Calculated properties

cinnabar (HgS) [#152] / r2SCAN+rVV10 / bulk elastic modulus 25 GPa; vs lab value: bulk modulus = 19.4 GPa (cinnabar, powder, compressibility data)
ZrSnSi2Se6 [#149] / r2SCAN+rVV10 / electron effective mass in the lightest direction 2.12 m_e / heaviest principal electron mass 3.75 m_e / CB to CB+1 separation ΔE at the CBM k-point 0.49 eV / smallest splitting between the lowest and next conduction bands near the conduction band minimum 0.09 eV / splitting between the spin-up and spin-down conduction band minima 0.00 eV / minimum eigenvalue of the hole effective-mass tensor 0.64 m_e
ScZrN2 [R-3m], (10-14) surface / r²SCAN / γ_surf 1.48 J/m2
Zn3SiAs2Se2 [#115] / HSE06 / electron complexity factor (HSE06) 0.9 / minimum eigenvalue of the electron effective mass tensor at the HSE06 level 0.16 m_e / effective mass m* of electrons along the axis of largest mass from the HSE06 hybrid functional 0.20 m_e / minimum vertical separation between the two lowest conduction bands near the CBM (HSE06) 0.07 eV / assured Nv*K* for electrons (HSE06) 0.9 / assured DOS mass md* for electrons from HSE06 0.15 m_e
Y2Cu(SO4)2(TeO3)2 [P-1] / r2SCAN+U (remark: without scattering by spins) / r2SCAN+U phonon thermal conductivity in the a direction at 300 K from Boltzmann transport theory 2.76 W/(m K) / lattice contribution to the thermal conductivity along b at 300 K (Peierls–Boltzmann equation, r2SCAN with a Hubbard U correction) 1.79 W/(m K) / κL along c at 300 K (r2SCAN+U, phonon BTE) 2.07 W/(m K) / maximum directional κL at 300 K from the r2SCAN+U phonon Boltzmann transport equation 2.86 W/(m K) / average lattice thermal conductivity of the isotopically pure crystal at 300 K (BTE, r2SCAN+U) 2.32 W/(m K)
Zr5N4 [#65], (110) surface / r²SCAN / γ_surf 1.84 J/m2
LiAgTe [#216], (111) surface / r2SCAN+rVV10 / γ_surf 0.35 J/m2
Be2BO2(BO3) [#46] / Boltzmann equation in r2SCAN / relative coherence contribution to the lattice thermal conductivity at 300 K (BTE, r2SCAN) 2.00 % / lattice thermal conductivity anisotropy ratio κ_max/κ_min at 300 K (BTE, r2SCAN) 2.89 / worst-direction phonon thermal conductivity kph at 300 K (Boltzmann transport, r2SCAN) 9.84 W/(m K) / mean phonon Γ/ω at 300 K (r2SCAN BTE) 1.50 % / average lattice thermal conductivity at 300 K (r2SCAN) 19.1 W/(m K)
Ba2MgH2O2 [#139] / HSE06 / calculated min. direct gap 4.32 eV / mass per unit volume 4.72 g/cm³ / energy above the convex hull of competing phases 11 meV/atom
RbErSbF7 [#63] / r2SCAN+rVV10 / formation energy -3.40 eV/atom
W2IrB2 [#71] / Meep, on r2SCAN / contrast of the reticle's dense line/space pattern 95.4 % / mask's best-focus shift between two pitches 5.5 nm
Ca11Fe2N10 [#8] / r²SCAN / bulk elastic modulus 59 GPa
FeF2 [#205] / r²SCAN / calculated band gap Eg 1.28 eV
Cu3AlSi2B12 [P42/mmc] / r2SCANh / magnetization M 0.00 Bohr magnetons per atom
Cd3Zn17O20 [#25] / HSE06 / magnetization M 0.00 Bohr magnetons per atom
ZrNbAl6 [#225], spin-orbit: if heavy / r²SCAN / Allen-Dynes logarithmic average frequency ωln (r2SCAN, any SOC correction included) 22.0 meV / London magnetic penetration depth of the defect-free crystal (r2SCAN plus any SOC correction) 43 nm / ξ0 (clean limit, r2SCAN + any SOC correction) 183 nm / superconducting gap variation across the Fermi surface (r2SCAN, SOC-corrected where applicable) 64 % / λ × mean-squared phonon energy from r2SCAN (SOC correction included, if any) 370 meV² / defect-free depairing current density jdp 29 MA/cm²
Pb3HfSn2O9 [#147] / r2SCAN+rVV10 with the gap of HSE06, with independent particles / Im(ñ) of the film at 193 nm 1.19 / real part of the film's complex refractive index at 193 nm 2.24
Ca2ScTaO6 [#2] / r²SCAN / magnetization M 0.00 Bohr magnetons per atom
PbSnGeTe3 [#8] / r2SCAN+rVV10 / mass per unit volume 6.95 g/cm³ / energy above the convex hull of competing phases 28 meV/atom / cohesive energy per atom 3.28 eV/atom
TlNbI3Br2Cl [#1] / G0W0@r2SCAN (with r2SCAN's spin-orbit coupling added) / calculated minimum direct band gap (G0W0+SOC) 1.68 eV / calculated offset of the smallest direct gap above the band gap in G0W0 with SOC 0.00 eV
La3Rh2As2O4 [#139] / r²SCAN / volume 18.1 Å^3/atom
Pt2GaAsS2 [#4], (100) surface / r²SCAN / IP 5.68 eV
Cu3Ga3Al [#164] / PBEsol / volume 15.0 Å^3/atom
Fe3WO6 [P1] / r2SCAN+U (remark: the magnetic order is undecided) / magnetization M 0.40 Bohr magnetons per atom